| Crystal | Symmetry | System | Method | Result | measured |
|---|---|---|---|---|---|
| RhAuCu2Zn4 | Pmmm | - | DFT (PBEsol) | heat of formation -0.21 eV atom⁻¹ | - |
| rhombohedral ordered ZnSn0.5Ge0.5O3 | R3 | biaxially strained by +1.2% in the (0001) plane | GLLB-SC | computed band gap 3.91 eV | - |
| rhombohedral GeHfCSn | R3m | at p = 1 GPa | DFT (PBEsol) | unit-cell edge length a 3.668 Å; c 20.88 Å; ρ_calc 7.822 g/cm³; nearest-neighbor distance averaged over all atoms 2.292 Å; shortest Hf nearest-neighbour distance 2.188 Å; longest Hf bond length in the first coordination shell 2.188 Å | - |
| GeO | - | isolated sheet | DFT (PBE) | average two-dimensional elastic modulus E_2D 28.58 N/m | - |
| tetragonal WSi2 | I4/mmm | -1.2% uniaxial deformation along [001] | PET-MAD-S 1.6 (machine-learned potential) | softest optical mode frequency at q = 0 (negative if unstable) 272.1 1/cm | - |
| monoclinic LuScSi2Se7 | C2 | at p = 8 GPa | PW91 | computed smallest direct gap 1.181 eV | - |
| rhombohedral ordered Cd0.2Mg0.8S0.8Te0.2 | R3m | - | PBEsol+D3(BJ) | softest optical mode frequency at q = 0 (negative if unstable) 15.06 1/cm | - |
| tetragonal Mg2SiO4 | I4/mmm | - | MACE-MPA-0 (machine-learned potential) | average volume per atom 9.4 Å³ per atom | Mg2SiO4 (Pnma): volume 10.37 Å³/atom (295 K, diffraction) |